Calculated properties

PBE+D3(BJ)-ATM gives PtTe2 (P-3m1) an average volume per atom of 24 Å³ per atom. In experiments on it, the volume is 24.43 Å³/atom (diffraction).
LDA predicts that a neutral Ge vacancy in GeSb2Te4 (R-3m) (28-atom cell) has a N(E) within ~0.4 eV of EF of 0.443 states/eV per atom.